Simulation summary

LDA+U run on MnC2N2S2 (P-1) finished: magnetic moment = 0.0 μB/atom
SCAN run on InGaAlAs3 (Cm) finished: calculated minimum direct energy gap = 0.886 eV
SevenNet-0 (machine-learned potential) run on CsRbAlInO4 (P2/m) finished: bulk modulus K = 92 GPa
DFT-HSE06 run on Pb4SSe2Te (P2/m), (001)-plane biaxial strain: +0.8% finished: calculated E_gap = 0.6 eV
DFT-r2SCAN run on Zn3S2Se (P63mc) finished: lowest Γ-point phonon frequency excluding acoustic modes (imaginary reported as negative) = 36.58 cm^-1, average κL at 300 K = 17.91 W m-1 K-1, phonon thermal conductivity perpendicular to the c-axis at 300 K = 19.34 W m-1 K-1, lattice thermal conductivity κL along c at 300 K = 15.05 W m-1 K-1, κl,avg (300 K, no isotope scattering) = 18.83 W m-1 K-1
MS0 run on VS (Pnma), +2.25% shear strain between [001] and [100] finished: density of states within about 0.2 eV of the Fermi energy = 0.806 states/eV per atom, strain energy per atom = 2.571 meV/atom, tangential stress = 2.677 GPa
HSEsol run on IrNiCuAl3 (P4mm) finished: volume = 12 A^3/atom
BLYP run on LaIrPt (P-6m2) finished: formation energy = -1.1 eV atom⁻¹
PET-MAD-S 1.6 (machine-learned potential) run on In2Ga3BAs6 (Pmm2) finished: Hill shear modulus = 39.54 GPa, Young's modulus (Voigt–Reuss–Hill average) = 99.40 GPa, Poisson's ratio (Voigt–Reuss–Hill average) = 0.257, Vickers hardness (empirical model) = 5.971 GPa, longitudinal acoustic velocity (polycrystalline average) = 4.710 km/s, S-wave velocity of the polycrystalline material = 2.694 km/s
DFT-PBEsol run on omega-Nb (P6/mmm), +1.5% uniaxial strain along [1-100] finished: density of states within about 0.2 eV of the Fermi energy = 0.933 states/eV per atom, average electron speed at the Fermi level = 4.519 10⁵ m/s, strain energy per atom = 1.944 meV/atom, σ (uniaxial, tension positive) = 2.455 GPa
DFT-r2SCAN run on MoCuNi2 (I4/mmm) finished: ab-plane electron-phonon resistivity at 300 K = 48.37 μΩ cm, c-axis resistivity due to electron-phonon scattering at 300 K = 56.89 μΩ cm, electron-phonon coupling strength λ = 0.592, mean free path of electrons at 300 K = 2.196 nm
optB88-vdW run on Rh4NiPtAl6 (I4/mmm) finished: density of states within about 0.4 eV of the Fermi energy = 0.414 states/eV per atom, ΔE_mix vs. P4/mmm Rh2NiAl3 and P4/mmm Rh2PtAl3 = -1.983 meV/atom
DFT-PBEsol run on Ba2SrCaS4 (Cmmm) finished: volume = 28 A^3/atom
mBEEF run on NiAs-type TiS finished: volume = 15 A^3/atom [experimental value: volume = 15.18 Å³/atom (diffraction)]
DFT-r2SCAN run on CaZn3O4 (Amm2) finished: formation energy = -1.9 eV atom⁻¹
EV93 run on WO3 (P21/c), [001]–[010] shear strain: +1.2% finished: calculated E_gap = 2.1 eV [experimental value: unstrained WO3 (phase not stated): band gap = 2.8 eV (orthorhombic)]